{"compound": "BaPbTi2S6", "space_group": "P4/mmm", "method": "PBEsol", "density [g/cc]": 4.955, "average nearest-neighbour interatomic distance [Å]": 2.553, "a [Å]": 4.740, "c lattice constant [Å]": 9.435, "⟨d⟩ from the Ba site to its 12 NNs [Å]": 3.379}
{"compound": "Pt4SiGe3", "space_group": "R3", "method": "PBE", "density [g/cc]": 13.05, "average nearest-neighbour interatomic distance [Å]": 2.533, "a [Å]": 7.241, "c lattice constant [Å]": 8.630, "⟨d⟩ from the Pt site to its 13 NNs [Å]": 2.998}
{"compound": "LiWO₂", "space_group": "R3̄m", "method": "PBEsol", "density [g/cc]": 10.38, "average nearest-neighbour interatomic distance [Å]": 2.068, "a [Å]": 2.754, "c lattice constant [Å]": 16.27, "⟨d⟩ from the W site to its 6 NNs [Å]": 2.134}
{"compound": "Sc2Te3", "space_group": "R-3m", "method": "PBE+D3(BJ)", "density [g/cc]": 5.519, "average nearest-neighbour interatomic distance [Å]": 2.859, "a [Å]": 4.063, "c lattice constant [Å]": 29.84, "⟨d⟩ from the Sc site to its 6 NNs [Å]": 2.914, "lab value": "Sc2Te3 (hexagonal): density = 5.29 g/cm³ (298 K)"}
{"compound": "SnSi₃", "space_group": "R3m", "method": "PBEsol", "density [g/cc]": 3.612, "average nearest-neighbour interatomic distance [Å]": 2.427, "a [Å]": 4.034, "c lattice constant [Å]": 39.73, "⟨d⟩ from the Sn site to its 4 NNs [Å]": 2.541}
{"compound": "Ge₂Au₂Te₅", "space_group": "P3m1", "system": "ordered P3m1 structure with 43% unlike-atom pairs", "method": "PBEsol", "density [g/cc]": 8.805, "average nearest-neighbour interatomic distance [Å]": 2.838}
{"compound": "InAl2N3", "space_group": "P3m1", "method": "LDA", "density [g/cc]": 4.978, "average nearest-neighbour interatomic distance [Å]": 1.904, "a [Å]": 3.197, "c lattice constant [Å]": 7.944, "⟨d⟩ from the Al site to its 4 NNs [Å]": 1.916}
{"compound": "Ge₂ZrSnO₆", "space_group": "I4mm", "method": "PBEsol", "density [g/cc]": 5.549, "average nearest-neighbour interatomic distance [Å]": 2.055, "a [Å]": 5.696, "c lattice constant [Å]": 8.323, "⟨d⟩ from the Ge site to its 4 NNs [Å]": 2.305}
{"compound": "Pb₂SSe", "space_group": "P4̄m2", "method": "PBEsol", "density [g/cc]": 5.905, "average nearest-neighbour interatomic distance [Å]": 2.859, "a [Å]": 4.722, "c lattice constant [Å]": 6.626, "⟨d⟩ from the Pb site to its 4 NNs [Å]": 2.885}
{"compound": "Ti₃C₂Sn MAX phase", "method": "r²SCAN", "density [g/cc]": 5.958, "average nearest-neighbour interatomic distance [Å]": 2.261, "a [Å]": 3.140, "c lattice constant [Å]": 18.69, "⟨d⟩ from the Sn site to its 12 NNs [Å]": 3.050, "lab value": "density = 5.95 g/cm³ (theoretical density from lattice parameters), a = 3.137, c = 18.65 Å (polycrystal, X-ray diffraction)"}
{"compound": "As₂IrCoO₆", "space_group": "P4mm", "method": "rev-vdW-DF2", "density [g/cc]": 7.148, "average nearest-neighbour interatomic distance [Å]": 1.980, "a [Å]": 3.864, "c lattice constant [Å]": 7.733, "⟨d⟩ from the As site to its 4 NNs [Å]": 2.199}
{"compound": "CdZnSe2", "space_group": "P-4m2", "method": "PBEsol", "density [g/cc]": 5.553, "average nearest-neighbour interatomic distance [Å]": 2.498, "a [Å]": 4.121, "c lattice constant [Å]": 5.912, "⟨d⟩ from the Se site to its 4 NNs [Å]": 2.538}
{"compound": "wurtzite ZnS", "method": "PBE", "density [g/cc]": 4.005, "average nearest-neighbour interatomic distance [Å]": 2.357, "a [Å]": 3.846, "c lattice constant [Å]": 6.307, "⟨d⟩ from the S site to its 4 NNs [Å]": 2.359, "lab value": "density = 4.09 g/cm³ (wurtzite 2H, X-ray density), a = 3.81, c = 6.23 Å (wurtzite)"}
{"compound": "GeSe2", "space_group": "Ibam", "method": "PBE+D3(BJ)", "density [g/cc]": 4.543, "average nearest-neighbour interatomic distance [Å]": 2.394, "a [Å]": 6.061, "lattice parameter b [Å]": 9.062, "c lattice constant [Å]": 6.139, "⟨d⟩ from the Ge site to its 4 NNs [Å]": 2.394, "lab value": "GeSe2 (orthorhombic): density = 4.345 g/cm³"}
{"compound": "CsKWF₆", "space_group": "F4̄3m", "method": "LDA", "density [g/cc]": 5.144, "average nearest-neighbour interatomic distance [Å]": 2.191, "a [Å]": 8.465, "⟨d⟩ from the W site to its 6 NNs [Å]": 1.960}
{"compound": "Si5Ge3", "space_group": "P-43m", "system": "-3% biaxial strain in the (110) plane", "method": "PBEsol", "density [g/cc]": 3.708, "average nearest-neighbour interatomic distance [Å]": 2.336, "shortest Ge–neighbor distance in the first coordination shell [Å]": 2.348, "longest center-to-vertex distance in the Ge coordination polyhedron [Å]": 2.378, "out-of-plane strain ε⊥ for the (110) orientation [%]": 1.859}
{"compound": "BCl₃", "space_group": "P6₃/m", "method": "r²SCAN", "density [g/cc]": 2.003, "average nearest-neighbour interatomic distance [Å]": 2.169, "a [Å]": 8.815, "c lattice constant [Å]": 2.886, "⟨d⟩ from the B site to its 9 NNs [Å]": 2.542, "lab value": "a = 6.14, c = 6.603 Å (BCl3 type, 90 K); BCl3 (hexagonal, P63): density = 1.8 g/cm³ (calculated from crystal structure)"}
{"compound": "Hf₃TiO₈", "space_group": "Amm2", "method": "PBEsol", "density [g/cc]": 9.336, "average nearest-neighbour interatomic distance [Å]": 1.998, "a [Å]": 3.512, "lattice parameter b [Å]": 7.019, "c lattice constant [Å]": 10.27, "⟨d⟩ from the Ti site to its 4 NNs [Å]": 1.958}
{"compound": "Zn₅Ga", "space_group": "R32", "method": "PBE", "density [g/cc]": 6.685, "average nearest-neighbour interatomic distance [Å]": 2.615, "a [Å]": 4.516, "c lattice constant [Å]": 16.73, "⟨d⟩ from the Ga site to its 6 NNs [Å]": 2.644}
{"compound": "Mg3ZnTe4", "space_group": "R-3m", "method": "PBEsol", "density [g/cc]": 5.379, "average nearest-neighbour interatomic distance [Å]": 2.910, "a [Å]": 4.128, "c lattice constant [Å]": 40.71, "⟨d⟩ from the Te site to its 6 NNs [Å]": 2.926}
{"compound": "Li₂LaNdO₄", "space_group": "I4̄m2", "method": "PBEsol", "density [g/cc]": 5.074, "average nearest-neighbour interatomic distance [Å]": 2.308, "a [Å]": 4.544, "c lattice constant [Å]": 11.44, "⟨d⟩ from the Li site to its 4 NNs [Å]": 2.308}
{"compound": "B₂NP", "space_group": "Cm", "method": "PBE", "density [g/cc]": 3.057, "average nearest-neighbour interatomic distance [Å]": 1.668, "a [Å]": 10.10, "lattice parameter b [Å]": 5.807, "c lattice constant [Å]": 5.927, "β (conventional cell) [°]": 123.6}
{"compound": "Zn₃BiPAs₂", "space_group": "P6̄m2", "method": "PBEsol", "density [g/cc]": 5.294, "average nearest-neighbour interatomic distance [Å]": 2.448, "a [Å]": 4.510, "c lattice constant [Å]": 10.43, "first-shell ⟨d⟩ at the Zn site [Å]": 2.547}
{"compound": "LiCuS", "space_group": "P4̄2m", "method": "PBEsol", "density [g/cc]": 4.091, "average nearest-neighbour interatomic distance [Å]": 2.374, "a [Å]": 5.482, "c lattice constant [Å]": 5.540}